cubic LaFeO3 (Pm-3m) by SCAN → mean density of states in a window of roughly ±0.2 eV centred on EF 0.295 states/eV per atom, spin polarization around the Fermi energy -34.05 %, largest local magnetic moment (spin contribution) 3.728 μB; vs lab value: LaFeO3 (orthorhombic perovskite, Pnma): ordered moment 3.9 μB (for Fe)
tetragonal TiMn2P2 (I4/mmm) by r2SCAN meta-GGA → mean density of states in a window of roughly ±0.2 eV centred on EF 0.749 states/eV per atom